Q: What does SevenNet-0 (machine-learned potential) give for Cd1 O3 Si1 (space group No. 44)?
A: The formation energy from the elements is -1.89 eV/atom.
Experiment gives Cd1 O3 Si1 (monoclinic, P21/c) a formation enthalpy of -1189 kJ/mol, or -2.465 eV/atom (298 K).

Q: What does r2SCAN+D3(BJ)+SOC give for TaV2 Laves phase (space group No. 227) (+2% uniaxial strain parallel to [001])?
A: The DOS within ~0.2 eV of E_F is 1.276 states/eV per atom, the ΔE vs. the undeformed cell is 2.813 meV atom⁻¹ and the uniaxial stress σ (positive in tension) is 3.219 GPa.

Q: What does hybrid DFT (HSE06) give for ordered Mg0.5Cd0.25Zn0.25O (space group No. 156) (ordering with P3m1 symmetry, 30% of pairs unlike) (remark: doubtful: it includes the strain energy of another functional's geometry)?
A: The energy per atom referenced to the P3m1-ordered phase with 20% unlike pairs is 3.088 meV atom⁻¹.

Task: estimate the DFT (PBE) result for ordered Hf0.5Zr0.5NbO4 (space group No. 10) (-0.8% uniaxial strain parallel to [001]) (remark: doubtful).
Answer: DOS within ~0.4 eV of E_F 0.637 states/eV per atom

Task: estimate the DFT (PBEsol) result for ThCr2Si2-type BaPd2As2 (using the BaCu2As2 cell parameters).
Answer: density of states at the Fermi level 0.723 states/eV per atom

Task: estimate the DFT-LDA result for Cu1 O4 Sn3 (space group No. 99) (under biaxial strain of +3% in the (100) plane) (remark: doubtful).
Answer: ΔE vs. the undeformed cell 6.455 meV atom⁻¹

Q: What does rev-vdW-DF2 give for As1 Cl1 Fe1 Mn1 (space group No. 25)?
A: The computed energy band gap is 0.00 eV.

Task: estimate the r2SCAN+rVV10 result for Ag1 In1 Ni1 (space group No. 194).
Answer: DOS within ~0.2 eV of E_F 0.511 states/eV per atom

Q: What does PBE+D3(BJ) give for Hf3 S6 Se4 Ta2 (space group No. 156)?
A: The mean atomic volume is 21.3 Å³ per atom.

Task: estimate the HSE06@PBE result for As1 In3 P2 (space group No. 44).
Answer: computed energy band gap 1.09 eV

Task: estimate the PW91 result for La1 Lu1 O3 (space group No. 156).
Answer: harmonic mean of the directional hole effective masses 1.196 m₀

Q: What does DFT (PBEsol) give for NiAs-type MnSe (space group No. 194) (under biaxial strain of +3% in the (0001) plane)?
A: The magnetic moment per atom is 0.00 μB per atom.

Task: estimate the BLYP result for Ir1 O8 V3 (space group No. 12) (remark: doubtful: it includes the strain energy of another functional's geometry).
Answer: formation energy from the elements -2.07 eV/atom

Task: estimate the DFT-LDA result for Cu1 In1 O1 (space group No. 67).
Answer: mean atomic volume 16.2 Å³ per atom

Q: What does GFN1-xTB (tight binding) give for N1 Ti1 (space group No. 225) (at a pressure of 9 GPa)?
A: The modulus of rigidity (Hill average) is 112.2 GPa, the Hill-averaged Young's modulus is 295.6 GPa, the elastic stiffness constant C11 is 425.4 GPa, the elastic stiffness constant C12 is 189.9 GPa, the elastic stiffness constant C44 is 108.7 GPa and the ν_H is 0.317.
In the lab, N1 Ti1 (Fm-3m) at ambient pressure shows a Young's modulus of 343 GPa and a Poisson's ratio of 0.25. In the lab, N1 Ti1 (cubic, Fm-3m) at ambient pressure shows a shear modulus of 192 GPa, a C11 of 625 GPa, a C12 of 165 GPa and a C44 of 163 GPa.

Q: What does HSE06@PBE give for Zn2CdGa2GeO8 (space group Cm) (-1% uniaxial strain along [010])?
A: The computed energy band gap is 2.22 eV.

Q: What does DFT-LDA give for InGaPAs (space group R3m) (+1.5% biaxial strain in the (0001) plane)?
A: The relative change in the (0001) interplanar spacing is -0.809 %.

Task: estimate the DFT (r2SCAN) result for Al1 Ga2 N3 (space group No. 119).
Answer: computed lowest direct band-gap energy E_dir 2.910 eV
In the lab, Al1 Ga2 N3 (alloy, P63mc) shows a band gap of 4.09 eV (film, photoluminescence peak).

Task: estimate the hybrid DFT (HSE06) result for AgCuCl2 (space group P3m1) (+3.6% biaxial strain in the (0001) plane, other dimensions held).
Answer: computed lowest direct band-gap energy E_dir 2.071 eV

Task: estimate the DFT (PBEsol) result for Fe1 Li1 O8 S2 (space group No. 12) (at a pressure of 6 GPa).
Answer: a 7.655 Å, b 5.156 Å, unit-cell parameter c 6.079 Å, theoretical density 3.528 g cm⁻³, mean distance to the closest neighbouring atom 1.550 Å and minimum distance from S to its nearest neighbors 1.433 Å

Task: estimate the MACE-MPA-0 (machine-learned potential) result for Ba2TaHfO6 (space group P4/mmm).
Answer: mean atomic volume 14.5 Å³ per atom

Task: estimate the HSE06@PBE result for kyawthuite (BiSbO4).
Answer: computed lowest direct band-gap energy E_dir 4.288 eV

Task: estimate the hybrid DFT (HSE06) result for Cr1 Ni1 Se2 (space group No. 164) (at a pressure of 7.5 GPa).
Answer: magnetic moment per atom 0.50 μB per atom

Task: estimate the DFT (PBEsol) result for cubic NbN.
Answer: mean atomic volume 10.5 Å³ per atom
Experimentally, NbN (Fm-3m) has a volume of 10.57 Å³/atom (diffraction).

Q: What does RPBE give for ordered AlTa0.5Nb0.5S4 (space group No. 5) (remark: doubtful)?
A: The harmonic mean of the directional hole effective masses is 1.106 m₀.

Task: estimate the PBE+D3(BJ) result for Mo1 Se8 V1 W2 (space group No. 187).
Answer: mean atomic volume 19.7 Å³ per atom

Task: estimate the DFT (PBEsol) result for Ge3 Hf3 N8 (space group No. 146).
Answer: mean atomic volume 13.3 Å³ per atom

Q: What does DFT (PBE) give for Hf1 O5 W1 (space group No. 107) (remark: doubtful: it includes the strain energy of another functional's geometry)?
A: The formation energy from the elements is -2.69 eV/atom.

Q: What does DFT (r2SCAN) give for Ca1 Hf1 O6 Pb1 Sr1 (space group No. 216)?
A: The mean atomic volume is 14.3 Å³ per atom.

Task: estimate the MACE-MPA-0 (machine-learned potential) result for Pb2CGe (space group P63mc).
Answer: mean atomic volume 25.0 Å³ per atom

Q: What does DFT (PBEsol) give for Cs2TiCl3Br3 (space group R3m) (at 1.5 GPa)?
A: The relative volume change is -9.159 %.

Q: What does DFT-LDA give for Ga4Te2SeS (space group P3m1) (remark: doubtful: the gap is so narrow that the bands may be inverted)?
A: The harmonic mean of the directional hole effective masses is 0.200 m₀.